Simulation summary

| compound | symmetry | case | method | theoretical band gap [eV] | expt. |
|---|---|---|---|---|---|
| Co3Cu2NiPt6 | No. 12 | - | DFT-r2SCAN | 0.0 | - |
| Cs2KRbTe2 | P-4m2 | - | B3PW91 | 3.0 | - |
| Mg2TiO4 | P-3m1 | +3% shear strain between [1-100] and [0001] | DFT-HSE06 | 6.0 | - |
| As3Cu2SbSn2 | No. 5 | - | DFT-r2SCAN | 0.0 | - |
| CuSi2Zr | No. 129 | - | DFT-PBEsol | 0.0 | - |
| InNbO4 | P21212 | - | GW (G0W0 from r2SCAN) | 3.6 | - |
| BaGeO6Te | No. 188 | - | DD-r2SCANH | 6.5 | - |
| 1T-HfSe2 | No. 164 | - | r2SCAN+D3(BJ) | 0.8 | band gap = 1.13 eV (CdI2 type, indirect, optical absorption) |
| AlAsBiIn | No. 25 | - | r2SCAN+SOC | 0.0 | - |
| Hf2Se6Sn | No. 148 | - | rVV10 | 0.0 | - |
| PbSnO3 | C2/m | - | SOGGA11-X | 4.6 | PbSnO3 (Fd-3m): band gap = 2.8 eV (powder, UV-vis diffuse reflectance) |
| Ag2S4SnZn | No. 82 | - | DFT-HSE06 | 1.7 | - |
| AlCuTe2 | No. 122 | - | DFT-HSE06 | 2.2 | band gap = 2.06 eV |
| CdHgMg2S2Se2 | No. 25 | - | DFT-HSE06 | 2.0 | - |
| Ir2TiAl4 | R-3m | - | DFT-HSE06 | 0.0 | - |
| GeSi2 | No. 164 | under biaxial strain of -0.5% in the (0001) plane | GFN1-xTB (tight binding) | 0.4 | - |